| Crystal | Space group | System | Functional | Remark | Result | experimental value |
|---|---|---|---|---|---|---|
| Hg2Mg2S3Se | Pmm2 | - | TM | - | enthalpy of formation -0.8 eV atom⁻¹ | - |
| tellurium | P3121 | at 1.5 gigapascals | DFT-PBEsol | - | shear modulus (VRH average) 28.09 GPa; E_Hill 70.36 GPa; C11 69.71 GPa; C12 18.45 GPa; C13 43.85 GPa; C33 104.8 GPa | Te (A8, P3121) at ambient pressure: shear modulus = 16.7 GPa; Te (P3121) at ambient pressure: Young's modulus = 41.369 GPa, C11 = 34.4 GPa (single crystal); Te (trigonal, P3121) at ambient pressure: C12 = 8.6 GPa (single crystal, constant electric field), C13 = 24.9 GPa (single crystal, 298 K), C33 = 71.7 GPa (single crystal, 298 K) |
| ordered La3As1.5P0.5 | Cm | - | DFT-PBEsol | - | cell volume per atom 32 Å3/atom | - |
| Zr2RuSi2 | Immm | - | TM | - | DOS near E_F (about ±0.2 eV) 0.555 states/eV per atom | - |
| Nb6TaZn | I4/mmm | - | HSEsol | - | calculated electronic band gap 0.0 eV | - |
| Cd2Ga2O5 | R3m | - | MACE-MPA-0+D3(BJ) (machine-learned potential) | - | cell volume per atom 13 Å3/atom | - |
| ordered Sr0.75Ca1.25As | C2 | - | MACE-MPA-0+D3(BJ) (machine-learned potential) | - | minimum optical phonon frequency ω_min at the Γ point (imaginary modes negative) 45.41 cm-1 | - |
| Pt2Te2ClF3 | P1 | - | HISS | - | calculated electronic band gap 2.5 eV | - |
| W3Ge | Pm-3n | lattice fixed to that of Cr3Ge | DFT-r2SCAN | - | minimum optical phonon frequency ω_min at the Γ point (imaginary modes negative) 158.7 cm-1 | - |
| SnPtS2Se2 | C2/m | under uniaxial strain of +1.6% in the [001] direction | HSE06+D3(BJ) | - | minimum optical phonon frequency ω_min at the Γ point (imaginary modes negative) 87.49 cm-1 | - |
| Bi4O7 | P-1 | - | r2SCAN-L | - | cell volume per atom 16 Å3/atom | volume = 15.47 Å³/atom (diffraction) |
| Cu3Ga | Pm-3m | - | MS2 | - | calculated electronic band gap 0.0 eV | - |
| BaZnGe | P63/mmc | (0001)-plane biaxial strain: +2.4% | DFT-r2SCAN | - | out-of-plane strain ε_⊥ for the (0001) orientation -1.698 % | - |
| ordered CsBa0.25Sr0.75Bi | I-42m | (001) in-plane biaxial strain of +1.6%, no out-of-plane cell relaxation | PET-OMat-S (machine-learned potential) | - | minimum optical phonon frequency ω_min at the Γ point (imaginary modes negative) 21.49 cm-1 | - |
| Nb5In | P4/mmm | - | AM05 | - | calculated electronic band gap 0.0 eV | - |
| Cd4Hg2STe5 | P3m1 | (0001)-plane biaxial strain: -1% | TM | - | calculated electronic band gap 0.0 eV | - |
| NaTlAu2Te2 | P-3m1 | - | TM | - | enthalpy of formation -0.3 eV atom⁻¹ | - |
| ordered Al1.5Ga0.5PN | I4/mmm | - | GAM | - | cell volume per atom 13 Å3/atom | - |
| Sr2PdAg | P4/mmm | - | DFT-HSE06 | - | bulk modulus 32 GPa | - |
| yttrium orthoaluminate | P21/m | - | vdW-DF-C09 | doubtful | hole effective mass (harmonic mean over directions) 1.855 mₑ | - |
| ThTlInF6 | P-6 | (0001)-plane biaxial strain: -1.5% | N12 | - | calculated electronic band gap 2.8 eV | - |
| WV2C2 | R-3m | - | DFT-HSE06 | - | enthalpy of formation -0.3 eV atom⁻¹ | - |
| TiPdNiAl | F-43m | - | DFT-r2SCAN | - | minimum optical phonon frequency ω_min at the Γ point (imaginary modes negative) 86.13 cm-1 | - |
| Pb3Ge5 | Amm2 | - | PET-OMat-S (machine-learned potential) | doubtful: it relaxed to a cell whose proportions differ from the given one's by over 8% | minimum optical phonon frequency ω_min at the Γ point (imaginary modes negative) 14.62 cm-1 | - |
| SrZnOTe | P63mc | - | PET-OMAD-S (machine-learned potential) | - | minimum optical phonon frequency ω_min at the Γ point (imaginary modes negative) 40.65 cm-1; lattice thermal conductivity (κ_xx + κ_yy + κ_zz)/3 at 300 K 3.592 W/m-K; phonon thermal conductivity perpendicular to the c-axis at 300 K 4.537 W/m-K; κ_L,c(300 K) 1.704 W/m-K; κ_l,avg (300 K, no isotope scattering) 3.644 W/m-K | - |
| wolframite-type scandium niobate | P2/c | under uniaxial strain of +2% in the [001] direction | DFT-HSE06 | - | calculated electronic band gap 5.1 eV | ScNbO4 (P2/c): optical gap = 4.8 eV (from a fit with excitons, not a Tauc plot, at room temperature, by diffuse reflectance, on a powder) |
| Zr3Hf2AlC2 | P3m1 | on the lattice of Zr3Ta2AlC2 | DFT-r2SCAN | - | electrical resistivity at 300 K 40 μΩ·cm | - |
| Y3Pt2NiGa3 | P-62m | - | HSEsol+SOC | - | calculated electronic band gap 0.0 eV | - |
| TiWCoCu | Pmmm | - | DFT-r2SCAN | - | DOS near E_F (about ±0.4 eV) 0.853 states/eV per atom; frequency of the highest optical mode at Γ in the computed cell 334.8 cm-1 | - |
| HfNi2B2 | I4/mmm | - | DFT-PBEsol | without LO-TO splitting | highest phonon wavenumber at q = 0 (without LO–TO splitting) 718 cm-1 | - |
| YScIn2N4 | Cmmm | - | rVV10 | doubtful: it includes the strain energy of another functional's geometry | enthalpy of formation -0.8 eV atom⁻¹ | - |
| ordered Cs0.5K0.5CdAs | C2/m | - | DFT-r2SCAN | - | cell parameter a 7.888 Å; unit cell dimension b 4.561 Å; c-axis lattice parameter 10.83 Å; mass density 4.661 g/cm^3; nearest-neighbor distance averaged over all atoms 3.008 Å; As–neighbour distance averaged over the 3 closest atoms 2.632 Å | - |